crystal  symmetry  system  theory  remark  result  lab value
GeNi3Si3Ti  Pm  -  PBE  -  density 5.838 g/cm³; mean distance to the nearest neighbour 2.376 Å; lattice constant a 5.728 Å; lattice constant b 3.033 Å; lattice constant c 6.240 Å; β of the conventional cell 92.02 °  -
WS2  P63/mmc  -1.2% biaxial strain in the (0001) plane  GFN1-xTB (tight binding)  -  volume 16.7 Å³ per atom  unstrained WS2 (P63/mmc): volume 17.68 Å³/atom (diffraction)
Ge2SiTi3  P6_3/mmc  -  PBE  -  density of states within about 0.4 eV of the Fermi level 0.386 states/eV per atom  -
InO3Sc  R3c  +2% biaxial strain parallel to (0001)  PET-OMAD-S (machine-learned potential)  -  volume 12.4 Å³ per atom  -
PdSn  Pnma  +2% biaxial strain in (100), no Poisson relaxation  LAK  -  density of states within about 0.2 eV of the Fermi level 0.244 states/eV per atom  -
MgO4Se  Cmcm  -  r2SCAN  without LO-TO splitting  highest zone-center phonon 970 cm⁻¹  -
B2 AlTi  -  -  AM05  -  density of states within about 0.2 eV of the Fermi level 1.166 states/eV per atom; mean Fermi velocity 2.740 10⁵ m/s; energy relative to the CuPt type structure -89.40 meV/atom  -
B2CoNi  P4/mmm  -  PET-OMat-S (machine-learned potential)  -  shear modulus (Hill average) 52.16 GPa; Young's modulus (Hill average) 147.6 GPa; elastic constant C11 336.2 GPa; elastic constant C12 260.9 GPa; elastic constant C13 263.8 GPa; elastic constant C33 345.2 GPa  -
FeS2Se2Zr2  Cm  +0.5% biaxial strain parallel to (001)  LDA  -  largest spin moment on one atom 2.421 μB  -
LiNaNbO6Ta  R3  -  mBJ  -  calculated band gap 4.07 eV  -
WRe2S6  -  sheet  PBEsol  -  work function 4.19 eV  -
ZrTiO4  Cm  -  PBEsol  -  lattice constant a 12.69 Å; lattice constant b 3.859 Å; lattice constant c 6.784 Å; density 4.242 g/cm³; mean distance to the nearest neighbour 1.908 Å; β of the conventional cell 106.8 °  ZrTiO4 (orthorhombic, Pbcn): density 5.15 g/cm³ (theoretical density from unit cell)
Mg2PtGa  F-43m  on the lattice of Li2PtGa  LDA  -  calculated band gap 0.00 eV  -
CdSeSn2Te2  P3m1  -  PET-OMat-S (machine-learned potential)  without LO-TO splitting  highest zone-center phonon 143 cm⁻¹  -
F2Fe2OS2Sr2  I4/mmm  -1% uniaxial deformation along [100]  PBE  -  volume 16.4 Å³ per atom  unstrained F2Fe2OS2Sr2 (I4/mmm): volume 16.32 Å³/atom (293 K, diffraction)
MgO6Sn2Zn  R3  +2% biaxial strain parallel to (11-20)  PBE  doubtful  hole mass (harmonic mean over directions) 2.304 m_e  -
GeSc2Se2Te2  I-4m2  -  SevenNet-0 (machine-learned potential)  -  formation energy -0.96 eV per atom  -
GeO4Si  Pnc2  -  LAK  doubtful  hole mass (harmonic mean over directions) 1.031 m_e  -
CuI  P3m1  -2% biaxial strain parallel to (0001)  r2SCAN+D3(BJ)  -  electron effective mass 0.24 electron masses  unstrained CuI (F-43m): electron mass 0.33 m_e (weighted average over directions)
rutile IrO2  -  -  MACE-MPA-0 (machine-learned potential)  -  energy relative to the Pa-3 structure -82.02 meV/atom  -
CaFe2S4  I4_1/amd  -  PET-OMat-S (machine-learned potential)  -  volume 18.2 Å³ per atom  -
MnHgSeTe  P3m1  -  SevenNet-0 (machine-learned potential)  not the ground state  volume 31.5 Å³ per atom  -
Mo4N4Ta3W  P4mm  -1.5% biaxial strain parallel to (001)  PBE  -  calculated band gap 0.00 eV  -
Ta2Se3  P21/m  -  PBEsol  doubtful: it includes the strain energy of another functional's geometry  formation energy -0.77 eV per atom  -